First-principles data

monoclinic SiO2 in P2_1/c, no. 14, -0.75% biaxial strain in the (100) plane by r2SCAN meta-GGA => static dielectric constant 4; vs experiment: unstrained SiO2 (amorphous, silica glass): static permittivity = 3.8 (298 K)
tetragonal Mo2IrRh in P4/mmm, no. 123, +1.6% biaxial strain in the (001) plane by DFT (PBEsol) => minimum optical phonon frequency ω_min at the Γ point (imaginary modes negative) 121.3 cm⁻¹
Be2Zn3SSe4 in R3m, at 2 GPa by SevenNet-0 (machine-learned potential) => volume 20 Å³ per atom
Ta3Mo2WB6 in C2 by PET-OMat-S (machine-learned potential) => ΔEf -0.6 eV/atom
MgP3 in R-3m by HSE06 hybrid DFT (remark: doubtful: it includes the strain energy of another functional's geometry) => ΔEf -0.2 eV/atom
tetragonal ordered Cd0.5Zn0.5O in P-4m2, no. 115 by r²SCAN+rVV10 => volume 14 Å³ per atom
orthorhombic BeZnSe2 in Pna2_1, no. 33, at 6 GPa by r2SCAN meta-GGA (remark: without LO-TO splitting) => highest optical phonon frequency at Γ 561 cm⁻¹
CsSrInBr6 in P312 by DFT (PBEsol) (remark: doubtful) => hole effective mass (harmonic mean over directions) 9.069 m₀
rhombohedral Sc2InAlN4 in R3m, no. 160 by DFT (PBEsol) => c13 99.26 GPa, c33 439.0 GPa, c44 121.1 GPa, VRH Poisson's ratio 0.238, aggregate compressional wave velocity VP 8.427 km s⁻¹, aggregate shear-wave velocity VS 4.942 km s⁻¹
hexagonal BaCaBiH in P-6m2, no. 187 by r2SCAN meta-GGA => theoretical bandgap 1.0 eV
InGaN2 in I-42d, -1% biaxial strain in the (001) plane by CHGNet 0.3.0 (machine-learned potential) => volume 14 Å³ per atom
tetragonal LaRu2SiAs in I4mm, no. 107, +1% biaxial strain in the (001) plane by HISS => volume 18 Å³ per atom
tetragonal AgAl in P4_2/mmc, no. 131 by optPBE-vdW => volume 17 Å³ per atom; vs experiment: AgAl (R-3m): volume = 17.18 Å³/atom (diffraction)
cubic SrYIr4 in F-43m, no. 216 by DFT (PBEsol) => volume 18 Å³ per atom
cubic Pt7Mg in Fm-3m, no. 225 by r2SCAN meta-GGA => density 18.97 g cm⁻³, mean nearest-neighbor separation 2.781 Å, a-axis lattice constant 7.866 Å, average distance from the Mg site to its 12 nearest neighbors 2.781 Å; vs experiment: a = 7.824 Å (cubic)
tetragonal LaAlPb in I4_1md, no. 109 by DFT-LDA => volume 27 Å³ per atom